Compound; Space group; System; Theory; Remark; Result; expt.
ScGaAl2N4; Pmm2, orthorhombic; -; PET-OMat-S (machine-learned potential); -; formation energy from the elements -1.21 eV atom⁻¹; -
Ta3Ir2NiZnAl2; Amm2; -; PBEsol; -; "minimum optical phonon frequency ω_min at the Γ point (imaginary modes negative) 98.44 cm-1; electron mean free path (EMFP) at 300 K 4.982 nm"; -
Zr3ScFe2Pd2; I4mm, tetragonal; -; PBEsol; -; net spin moment 0.14 μB per atom; -
rock salt sodium fluoride; -; -; LDA; -; "Voigt–Reuss–Hill shear modulus 37.95 GPa; polycrystalline Young's modulus (Hill) 94.85 GPa; elastic constant C11 138.2 GPa; elastic constant C12 25.60 GPa; elastic constant C44 28.99 GPa"; shear modulus 31 GPa (cubic, polycrystal, 293 K), Young's modulus 76 GPa, C11 97 GPa, C12 24 GPa (single crystal, 298 K, adiabatic), C44 28.1 GPa (rocksalt)
IrSiGe; Pmn2_1, orthorhombic; -; r2SCAN; -; minimum optical phonon frequency ω_min at the Γ point (imaginary modes negative) 69.53 cm-1; -
SrFeF6; R-3, rhombohedral; -; r2SCAN; -; computed E_g 0.00 eV; -
LaYCu2Al6; Amm2, orthorhombic; -; HSE06; -; V/N 18.9 Å³/atom; -
BaSr2O3; Cmcm; -; LDA; doubtful; m_h* (harmonic average over directions) 0.770 m₀; -
Cr3Si-type Mo3Al; -; -; EAM (force field); without LO-TO splitting; highest optical phonon frequency at Γ 324 cm-1; -
Sr2CaPbTe4; P2/m, monoclinic; uniaxial strain ε = +0.5% along [001]; HSE06; without LO-TO splitting; highest optical phonon frequency at Γ 174 cm-1; -
Ga3AlBP5; R3m; -0.75% uniaxial strain along [11-20]; PBEsol; -; V/N 18.4 Å³/atom; -
KSr2O6I; R-3, rhombohedral; -1.5% isotropic strain within the (11-20) plane; r2SCAN; -; computed smallest direct gap 4.031 eV; -
YInGa2N4; I-4, tetragonal; -; evGW0@r2SCAN; -; computed smallest direct gap 2.568 eV; -
HfNi2Si2; I4/mmm, tetragonal; at the lattice parameters of TiNi2Si2; PET-OMat-S (machine-learned potential); -; minimum optical phonon frequency ω_min at the Γ point (imaginary modes negative) 149.5 cm-1; -
FeSi-type ruthenium monosilicide; -; uniaxial strain ε = -1% along [110]; PBEsol+DMFT; -; "maximum long-time d-shell magnetic moment in the paramagnetic phase 0.019 Bohr magnetons; maximum instantaneous local moment of a d shell 1.417 Bohr magnetons"; -
Au3In; P4/mmm, tetragonal; -; HSE06; -; computed E_g 0.00 eV; -
NaGaSi; P6_3/mmc, hexagonal; -; SevenNet-l3i5 (machine-learned potential); without LO-TO splitting; highest optical phonon frequency at Γ 370 cm-1; -
CsCP; R3m, rhombohedral; -; HISS+SOC; doubtful; m_h* (harmonic average over directions) 2.159 m₀; -
TiNbMo3; R3m, rhombohedral; -; PBEsol; -; "resistivity–mean free path product in the basal plane 7.873 10⁻¹⁶ Ω m²; c-axis resistivity–mean free path product 9.356 10⁻¹⁶ Ω m²; ν_VRH 0.331; longitudinal sound speed in the polycrystalline material 6.096 km s⁻¹; S-wave velocity of the polycrystalline material 3.066 km s⁻¹; θ_D from the mean sound velocity 408.8 K"; -
Cu2ZnPbSe4; I-4, tetragonal; under 2 GPa; r2SCAN-L; -; N(E) within ~0.2 eV of E_F 0.277 states/eV per atom; -
Ga2Al3S8; C2/m, monoclinic; -; PBEsol; -; V/N 18.3 Å³/atom; -
Be3Mg3S5Te; P3m1, trigonal; -; r2SCAN; -; "D_calc 2.703 g/cm^3; mean nearest-neighbor separation 2.273 angstrom; unit-cell edge length a 3.813 angstrom; lattice parameter c 18.93 angstrom; mean distance between the beryllium site and the 4 closest atoms 2.292 angstrom"; -
ZrAuCuSn; F-43m, cubic; -; r2SCAN; -; N(E) within ~0.2 eV of E_F 0.409 states/eV per atom; -
Na3NbSe4; I-43m; -; HSE06; -; "computed smallest direct gap 2.107 eV; m_h* (harmonic average over directions) 0.644 m₀"; -
ZrVI6; P-31m; at 2 GPa; PBEsol0; not the ground state; net spin moment 0.38 μB per atom; -
LaSnSbSe6; P312, trigonal; -; r2SCAN; -; V/N 29.4 Å³/atom; -
K2Li4BiSb; Pmm2, orthorhombic; uniaxial ε_[001] = -2.25%, ε_⊥ = 0; PBEsol; -; "E_strained − E_unstrained 0.879 meV atom⁻¹; uniaxial normal stress (compression negative) -0.460 GPa"; -
GaBNSb; Pmc2_1, orthorhombic; -; r2SCAN+SOC; -; N(E) within ~0.2 eV of E_F 0.201 states/eV per atom; -
W3S8O; Cmmm, orthorhombic; -; HSE06; doubtful: the cell and its end members may not have kept one structure; mixing energy relative to WO3 and WS3 in the P6/mmm structure 200.1 meV atom⁻¹; -
La2Ni2SiAs; P-6m2, hexagonal; -; PBEsol; -; "elastic constant C33 141.6 GPa; elastic constant C44 46.86 GPa; ħω_p (directional average) 2.911 eV; ħω_p,ab 3.513 eV; Drude plasma frequency for light polarized along c 0.855 eV; ⟨ρλ⟩ (orientational average) 24.69 10⁻¹⁶ Ω m²"; -
Ba2Ag2Al; Immm, orthorhombic; at the lattice parameters of Sr2Ag2Al; HSE06; without LO-TO splitting; highest optical phonon frequency at Γ 233 cm-1; -
LuAuSi; P6_3/mmc, hexagonal; -; HSE12; -; computed E_g 0.00 eV; -